Computed values

At the HISS level, AuAgCl₆ (#148) shows a theoretical smallest direct gap of 2.222 eV.
At the r2SCAN meta-GGA level, Sn₃Ge₃SeSTe₄ (#8) (remark: doubtful: the cells may differ in a second way, such as a distortion that only some of them made, so their differences needn't come from the stated change) shows a highest zone-centre vibration of the computed cell of 215.0 cm⁻¹ and an energy of mixing from Sn3Ge3Se2Te4 and Sn3Ge3S2Te4 in the Cm structure of 1.323 meV/atom.
At the HISS level, Fe₃PtB₂ (#42) shows a volume of 10.3 Å³ per atom.
According to DFT (PBEsol), ordered Sn₀.₄Ge₀.₆ (#74) has a transverse speed of sound in a polycrystal of 2.339 km/s and an elastic Debye temperature of 256.6 K.
According to evGW0@r2SCAN, LiY2AuO2Te2 (P-4m2) (+2.4% uniaxial strain along [100], other dimensions held) has a theoretical smallest direct gap of 2.143 eV.
According to MACE-MPA-0 (machine-learned potential), Mg3TaN3 (Cmcm) (-2% biaxial strain in the (100) plane) has a volume of 12.9 Å³ per atom.
At the HSE06 hybrid DFT level, Sc₂GeSe (#166) (on the lattice of Sc2GeS) shows a theoretical band gap of 0.00 eV.
At the RS-DDH level, scheelite-type CaMoO4 (I41/a) (-2% biaxial strain in the (001) plane) shows a theoretical band gap of 5.78 eV. In the lab, unstrained CaMoO4 (I41/a) shows a band gap of 3.87 eV (powder, optical band gap).
At the DFT-LDA level, ZnHfN₂ (#141) shows a longitudinal speed of sound in a polycrystal of 6.048 km/s, a transverse speed of sound in a polycrystal of 3.315 km/s and an elastic Debye temperature of 498.4 K.
At the r2SCAN meta-GGA level, Al₃BN₂P₂ (#115) (at 4 GPa) shows a volume of 12.5 Å³ per atom.
According to HSE06 hybrid DFT, Cs₃TeO₄H (#215) has a theoretical smallest direct gap of 2.481 eV.
According to DFT (PBEsol), Sr₂NiAl₂Ga (#187) has a theoretical band gap of 0.00 eV.
At the DFT-LDA level, YSc4GaN6 (P-3m1) (remark: doubtful: the gap is so narrow that the bands may be crossed or inverted) shows a theoretical band gap of 0.10 eV.
According to r2SCAN+D3(BJ), AtI₃ (#36) has a lowest optical phonon at the zone centre (negative if imaginary) of 18.95 cm⁻¹.
At the r2SCAN meta-GGA level, HfZr₂Cu (#123) shows a lattice constant a of 3.171 Å, a lattice constant c of 7.951 Å, a density of 8.817 g/cm³, a mean distance to the nearest neighbour of 2.928 Å, a shortest distance from Cu to its first shell of neighbours of 2.856 Å and a longest distance from Cu to its first shell of neighbours of 3.171 Å.
At the r2SCAN meta-GGA level, Ni₂CuSn (#139) (+2% biaxial strain in the (001) plane) shows a density of states within about 0.2 eV of the Fermi level of 0.587 states/eV per atom, a mean Fermi velocity of 5.261 10⁵ m/s, an energy relative to the unstrained cell of 1.143 meV/atom and a mean in-plane stress, positive in tension of 0.567 GPa.
According to r2SCAN+D3(BJ), W₂Mo₂S₇Se (#156) (+1.5% biaxial strain in the (0001) plane, other dimensions held) has a theoretical band gap of 0.47 eV.
At the r2SCAN meta-GGA level, RuAuF₆ (#148) (remark: not the ground state; doubtful) shows a hole mass (harmonic mean over directions) of 0.827 m_e.
At the WC level, AlBNAs (#160) (-2% biaxial strain in the (11-20) plane) (remark: doubtful: the gap is so narrow that the bands may be crossed or inverted) shows a theoretical band gap of 0.04 eV.
According to DFT (PBEsol), Ta₂FeCoNi₄ (#65) (remark: without LO-TO splitting) has a top optical phonon of 270 cm⁻¹.
At the GFN1-xTB (tight binding) level, ordered Ga₀.₇₅Al₀.₂₅N (#121) (-4.5% uniaxial strain along [001]) (remark: without LO-TO splitting) shows a top optical phonon of 521 cm⁻¹.
According to r2SCAN meta-GGA, WCu6Sn (P4/mmm) has a volume of 13.4 Å³ per atom.
At the HISS level, HfAuCuAl (#216) shows a lowest optical phonon at the zone centre (negative if imaginary) of 108.2 cm⁻¹.
According to DSH, karrooite (MgTi₂O₅) (#63) has a theoretical band gap of 5.85 eV. Experiment gives it a band gap of 3.4 eV (pseudobrookite).
At the rVV10 level, ZnAsS₃ (#12) (remark: without LO-TO splitting) shows a top optical phonon of 384 cm⁻¹.
At the DFT (PBEsol) level, BAl₂P₂As (#119) shows a lowest optical phonon at the zone centre (negative if imaginary) of 91.80 cm⁻¹.
According to PET-OMAD-S (machine-learned potential), RbY₂InS₄ (#187) (remark: without LO-TO splitting) has a top optical phonon of 310 cm⁻¹.
According to DFT-LDA, Pb₈S₃Se₄Te (#160) (remark: doubtful: it includes the strain energy of another functional's geometry) has an energy of formation of -0.49 eV per atom.
At the MEAM (force field) level, CrMn₂Ni (#123) (+0.75% uniaxial strain along [100]) shows an energy relative to the unstrained cell of -0.067 meV/atom and a uniaxial stress, positive in tension of -0.246 GPa.
According to PET-OMat-S (machine-learned potential), Mg₃Hf₂Ru (#123) has a lowest optical phonon at the zone centre (negative if imaginary) of 45.37 cm⁻¹.
At the DFT-LDA level, Ag₂CdSe₄ (#88) (remark: doubtful: the cell's symmetry or starting geometry may have kept it from a lower structure) shows a density of states within about 0.4 eV of the Fermi level of 0.375 states/eV per atom.
According to r2SCAN meta-GGA, wurtzite CdSe (P63mc) (-1% biaxial strain in the (10-10) plane) has an energy relative to the unstrained cell of 1.219 meV/atom and a mean in-plane stress, positive in tension of -0.679 GPa.